Calculated properties

D024 Pt3Ti (#194), sheared by +2.25% between the [0001] and [11-20] axes by DFT (PBEsol) → computed band gap 0.00 eV
orthorhombic Sn2CuNiPd4 (#47), sheared by +1.5% between the [010] and [001] axes by MACE-MPA-0 (machine-learned potential) → lowest optical phonon at the zone centre (negative if imaginary) 75.68 cm⁻¹
monoclinic gallium dibromide (#12), 1.5 GPa by HSE06 hybrid DFT → computed band gap 3.36 eV
BaSr5ZrO8 (Immm) by HSE06 hybrid DFT → computed band gap 4.85 eV
V2WSi6 (C222) by MACE-MPA-0 (machine-learned potential) → lowest optical phonon at the zone centre (negative if imaginary) 160.2 cm⁻¹
monoclinic Ir3PdCa2Ge2P2 (#5) by DFT-LDA → density of states within about 0.2 eV of the Fermi level 0.468 states/eV per atom
trigonal Ga2Pt2ScIn (#164), 7.5 GPa by WC → computed band gap 0.00 eV
cubic Cd3Tm (#221) by HSE06 hybrid DFT → computed band gap 0.00 eV
Sc2In3YN6 (P3m1) by N12 → bulk modulus 186 GPa
cubic Cr7Ge (#200) by r2SCAN meta-GGA → energy of formation 0.26 eV per atom
CaPdGe (P21/c) by DFT (PBEsol) → bulk modulus 67 GPa
rhombohedral COTe (#160), +1% axial strain in the [11-20] direction by rVV10 → energy relative to the unstrained cell 0.081 meV/atom, uniaxial stress, positive in tension 0.099 GPa
TaNO2F6 (C2/m), at 1 GPa by HSE06+D3 → computed band gap 6.08 eV
tetragonal NiRhLa2B2N2 (#115) by r2SCAN meta-GGA → energy of formation -1.16 eV per atom
trigonal Y4SnS7 (#164) by SCAN+rVV10 → computed smallest direct gap 1.794 eV
hexagonal MoBaSe3 (#194) by LAK → net moment 0.33 μB per atom
trigonal Mo4Ta3Nb2 (#164), keeping the Nb2W3Mo4 lattice by TM → density of states within about 0.2 eV of the Fermi level 0.700 states/eV per atom
trigonal Zr4S2Se5Te (#156), ε_biax = -1% in the (0001) plane by SOGGA → density of states within about 0.4 eV of the Fermi level 0.208 states/eV per atom
tetragonal NiPt4Fe5 (#123), -1.5% axial strain in the [001] direction by BEEF-vdW → density of states within about 0.2 eV of the Fermi level 0.703 states/eV per atom, spin polarisation near the Fermi level -48.34 %, largest spin moment on one atom 2.854 μB
monoclinic Al4Ga2P5As (#8) by GFN1-xTB (tight binding) → elastic Debye temperature 412.1 K
tetragonal AlGaFe (#131) by PBEsol+DMFT (remark: not the ground state) → largest lasting moment of a d shell in the paramagnet 0.727 μB, largest instantaneous moment of a d shell 1.802 μB, mass enhancement of the quasiparticles 2.098
tetragonal FeCeSi (#129), ε_biax = +1.5% in the (001) plane by DFT (PBEsol) → volume 17.8 Å³ per atom
Cu3Au-type Ir3Zr, 2 GPa by BEEF-vdW → volume 15.7 Å³ per atom [observed: Ir3Zr (Pm-3m) at ambient pressure: volume 15.33 Å³/atom (diffraction)]
TiCo4Cu (F-43m) by revTPSS (remark: doubtful) → net moment 0.79 μB per atom
rhombohedral VSb3Se8 (#166) by HSE06+D3(BJ) → net moment 0.17 μB per atom
monoclinic Li6H2ClF3 (#8) by WC → computed band gap 4.12 eV
monoclinic Pt4CoFe3 (#12) by optPBE-vdW → computed band gap 0.00 eV
monoclinic POF (#4), +3.6% uniaxial deformation along [001], cell otherwise fixed by HSE06+BSE → binding energy of the lowest direct exciton 1.679 eV, energy of the lowest bright exciton 3.987 eV, refractive index at 589 nm with excitons 1.787
tetragonal Mo4V3 (#139), ε_biax = -1.5% in the (110) plane by r2SCAN meta-GGA → strain normal to the (110) plane 1.802 %
hexagonal K3Bi (P63/mmc), at 1 GPa by PET-OMAD-S+D3(BJ) (machine-learned potential) → volume 37.7 Å³ per atom [observed: K3Bi (P63/mmc) at ambient pressure: volume 45.17 Å³/atom (diffraction)]
orthorhombic IrTi2WO8 (#35), +1.5% uniaxial deformation along [001], cell otherwise fixed by r2SCAN meta-GGA → mean distance to the nearest neighbour 1.950 Å, shortest distance from Ti to its first shell of neighbours 1.892 Å, longest distance from Ti to its first shell of neighbours 2.069 Å
hexagonal AlNiMg2 (#194) by DFT (PBEsol) → volume 16.5 Å³ per atom